DFT results

Calculations on Pd6K2Sb (C2/m) with r²SCAN yield an elastic shear modulus of 28 GPa and a Young's modulus (Y) of 74 GPa. Calculations on AlSbO4 (P21212) with r²SCAN+rVV10 yield an elastic shear modulus of 128 GPa and a Young's modulus (Y) of 323 GPa. Calculations on TaO5As (Pnma) with r²SCAN yield an elastic shear modulus of 44 GPa and a Young's modulus (Y) of 119 GPa. Calculations on GaAcRaO4 (I4mm) with r²SCAN yield an elastic shear modulus of 54 GPa and a Young's modulus (Y) of 142 GPa. With r²SCAN, we obtain for HfNF (P21/c) an elastic shear modulus of 61 GPa and a Young's modulus (Y) of 162 GPa. Calculations on Al3Li2SbO8 (R-3m) with r²SCAN yield an elastic shear modulus of 96 GPa and a Young's modulus (Y) of 238 GPa. With r²SCAN, we obtain for chalcopyrite-type NaPN2 an elastic shear modulus of 93 GPa and a Young's modulus (Y) of 228 GPa. With r²SCAN, we obtain for Ac2BrF5 (P-3) an elastic shear modulus of 18 GPa and a Young's modulus (Y) of 46 GPa. With r²SCAN, we obtain for ZnAl2Rh2O7 (P-1) an elastic shear modulus of 85 GPa and a Young's modulus (Y) of 221 GPa. Calculations on SrBe2Si2O7 (Pmn21) with r²SCAN yield an elastic shear modulus of 63 GPa and a Young's modulus (Y) of 150 GPa. Calculations on PaCsO3 (Pm-3m) with r²SCAN yield an elastic shear modulus of 73 GPa and a Young's modulus (Y) of 187 GPa. With r²SCAN, we obtain for BeMg2F6 (P-31m) an elastic shear modulus of 60 GPa and a Young's modulus (Y) of 155 GPa. With r²SCAN, we obtain for Lu2O2S (P63/mmc) an elastic shear modulus of 72 GPa and a Young's modulus (Y) of 184 GPa. With r²SCAN, we obtain for wurtzite GaN an elastic shear modulus of 114 GPa and a Young's modulus (Y) of 287 GPa. Experiment gives GaN (P63mc) a shear modulus of 123 GPa (isotropic average of measured elastic constants) and a Young's modulus of 290 GPa. Calculations on TaScC2 (R-3m) with r²SCAN yield an elastic shear modulus of 189 GPa and a Young's modulus (Y) of 450 GPa. Calculations on NiSi2 (Pnnm) with r²SCAN yield an elastic shear modulus of 70 GPa and a Young's modulus (Y) of 181 GPa.